Compound, Symmetry, Functional, Result, expt.
alpha-sodium aluminate, "R-3m, No. 166", r2SCAN, quadrupole coupling size (Al) 2.86 MHz; highest NQR line (Al) 0.858 MHz; field gradient Vzz (O) -1.49 ×10²¹ V/m²; field gradient's asymmetry (O) 0.00; quadrupole coupling size (O) 0.920 MHz; highest NQR line (O) 0.276 MHz, -
CoInGa2O6, C2/c, r²SCAN+U, energy above hull 75 meV/atom; density 5.89 g/cm³, -
K2Li2PdO4, "C2/m, No. 12", r2SCAN, nearest neighbours (Li–O) 1.83 Å; nearest neighbours (Pd–O) 2.07 Å; nearest neighbours (K–O) 2.66 Å, -
LuNi2B2C (lutetium nickel borocarbide), "I4/mmm, No. 139", r2SCAN, mean interband ε2 from 800 to 2500 nm 18, -
Mg7(HAsO4)4(AsO4)2, "P-1, No. 2", r2SCAN, "electrons per atom (filled shells, H 1s) 0.4; band centre from the valence band top (filled shells, H 1s) -6.76 eV; electrons per atom (filled shells, As 4s) 0.5; band centre from the valence band top (filled shells, As 4s) -8.51 eV; electrons per atom (filled shells, As 4p) 1.2; band centre from the valence band top (filled shells, As 4p) -4.64 eV", -
Ti3Rh3Ge2Si, "P-62m, No. 189", r2SCAN, interband ε2 (3 eV) 19; interband ε2 (5 eV) 9.5, -
WNi4Pd, F-43m, r2SCAN, net magnetic moment 0.1 μB per atom, -
Ti6Ge5, Ibam, r2SCAN, volume 16 Å³ per atom, volume = 16.00 Å³/atom (diffraction)
Sc3Ni2Cu3, "P-62m, No. 189", r2SCAN, nearest neighbours (Cu–Cu) 2.56 Å; nearest neighbours (Ni–Cu) 2.58 Å; nearest neighbours (Sc–Ni) 2.61 Å, -
RuSbAs, "Pmn2_1, No. 31", r2SCAN, bulk modulus 142 GPa, -
Ag5Zn6, "Immm, No. 71", r2SCAN, nearest neighbours (Ag–Zn) 2.60 Å, -
SrMoF6, "R-3, No. 148", r²SCAN+U, gap slope with pressure 43.2 meV/GPa; calculated gap slope with log volume -0.17 eV; calculated least direct gap slope with log volume -0.16 eV; log moment slope with log volume -0.01; hydrostatic bulk modulus 3.8 GPa, -
Ti2WZn, P4/mmm, r2SCAN, mean Bader basin volume (Ti) 10.8 Å³; mean Bader basin volume (W) 22.6 Å³; mean Bader basin volume (Zn) 18.8 Å³, -
ScPuCl5, C2/c, r²SCAN+rVV10, magnetisation 0.38 T, -
IrTe6I3, "R-3c, No. 167", r²SCAN+rVV10, "electrons per atom (filled shells, Ir 5d) 8.1; band centre from the valence band top (filled shells, Ir 5d) -2.56 eV; electrons per atom (filled shells, Te 5s) 1.9; band centre from the valence band top (filled shells, Te 5s) -11.09 eV; electrons per atom (filled shells, Te 5p) 3.9; band centre from the valence band top (filled shells, Te 5p) -3.02 eV", -
Ti2MoGe2, "P4/mbm, No. 127", r2SCAN, unscreened plasma energy of free electrons 2.28 eV; lowest plasmon 19.58 eV; sunlight absorbed by an opaque piece 45 %; daylight through a 10 nm film 22 %; width of hyperbolic range 0.00 eV; mean interband ε2 from 800 to 2500 nm 40, -
Er2Al, "Pnma, No. 62", r2SCAN, plasma frequency 2.61 eV; rms Fermi velocity 3.10 ×10⁵ m/s; resistivity times mean free path 23.2 ×10⁻¹⁶ Ω m²; lowest plasma frequency 2.28 eV; highest plasma frequency 2.85 eV; resistivity times mean free path along best axis 20.5 ×10⁻¹⁶ Ω m², -
Nb4CoP, "P4/mcc, No. 124", r2SCAN, colour CIELAB (L*) 82; colour CIELAB (a*) -2; colour CIELAB (b*) 3; colour CIELAB (C*) 4, -
Sc2Co2Ge, C2/c, r2SCAN, nearest neighbours (Co–Co) 2.22 Å; nearest neighbours (Co–Ge) 2.42 Å; nearest neighbours (Sc–Co) 2.71 Å, -
Li2Cr(PO4)2, Cc, r²SCAN+U, effective density of valence states at 300 K 2.2e+20 per cm³; distance to the next valence band of its spin 0.00 eV; distance to the valence top of the other spin 0.61 eV, -
Ca5MnO6, "C2/m, No. 12", r²SCAN+U, gap slope with pressure -31.1 meV/GPa; calculated gap slope with log volume 3.80 eV; calculated least direct gap slope with log volume 3.89 eV; log moment slope with log volume 0.01; hydrostatic bulk modulus 122 GPa, -
LaYNi2P2, P-3m1, r2SCAN, interband ε2 (0.5 eV) 19; interband ε2 (0.75 eV) 21; interband ε2 (1 eV) 21; interband ε2 (1.25 eV) 18; interband ε2 (1.5 eV) 18; interband ε2 (2 eV) 11, -
ZrCrAl4, Pmma, r2SCAN, nearest neighbours (Cr–Al) 2.39 Å; nearest neighbours (Zr–Cr) 2.75 Å, -
Y6CO3N2, "C2/m, No. 12", r2SCAN, resistivity times mean free path along worst axis 18.6 ×10⁻¹⁶ Ω m², -